DFT results

[r2SCAN+U] ferric oxyhydroxide (FeO(OH)) [R3m]: volume = 9.4 Å³/atom; vs experimental value: FeO(OH) (Cmc21): volume 9.31 Å³/atom (diffraction)
[DFT (r2SCAN)] La2TiAu4O2 [Cmcm]: volume = 20.1 Å³/atom
[r2SCAN+rVV10] Ti2As [P63/mmc]: volume = 17.7 Å³/atom
[DFT (r2SCAN)] Pb2Os5Na3 [P2_1/c]: volume = 22.3 Å³/atom
[DFT (r2SCAN)] IrAu2Pt2O5 [P2/m]: volume = 12.6 Å³/atom
[DFT (r2SCAN)] ZrTa2C [P63/mmc], no spin: volume = 16.2 Å³/atom
[r2SCAN+U] calcite-type cobalt(II) carbonate: volume = 9.4 Å³/atom; vs experimental value: volume 9.37 Å³/atom (diffraction)
[DFT (r2SCAN)] Be2CdO3 [Pbcn]: volume = 9.1 Å³/atom
[DFT (r2SCAN)] V3BO [Cmcm]: volume = 10.0 Å³/atom
[DFT (r2SCAN)] Rb3AgO4NF [P-6]: volume = 20.8 Å³/atom
[r2SCAN+U] β-cobalt pyroarsenate [C2/m]: volume = 11.9 Å³/atom; vs experimental value: Co2As2O7 (P-1): volume 11.81 Å³/atom (295 K, diffraction)
[r2SCAN+rVV10] LaGeP2 [P1]: volume = 22.8 Å³/atom
[r2SCAN+rVV10] HfRu2Te6 [Pnnm]: volume = 24.9 Å³/atom
[DFT (r2SCAN)] MoCa [P4/nmm]: volume = 29.3 Å³/atom
[DFT (r2SCAN)] GaCu3O6 [P2_1/c]: volume = 9.4 Å³/atom
[r2SCAN+U+rVV10] manganese bromide (MnBr2) [R3m]: volume = 27.7 Å³/atom
[DFT (r2SCAN)] Sc2Co4H [R3m]: volume = 12.2 Å³/atom
[DFT (r2SCAN)] Nb8Ru2LaBa5O30 [P4/m]: volume = 13.7 Å³/atom
[r2SCAN+rVV10] SiTe3 [Pna21]: volume = 34.3 Å³/atom
[r2SCAN+U+rVV10] MnGeTeO6 [P312]: volume = 11.2 Å³/atom
[DFT (r2SCAN)] FeLa2Ge4 [Amm2]: volume = 22.4 Å³/atom
[r2SCAN+rVV10] LaSbSe [C2/m]: volume = 27.9 Å³/atom
[r2SCAN+rVV10] MoHfO5 [P2_1/c], NSP calculation: volume = 12.2 Å³/atom
[r2SCAN+rVV10] Sn2O [P-1]: volume = 24.3 Å³/atom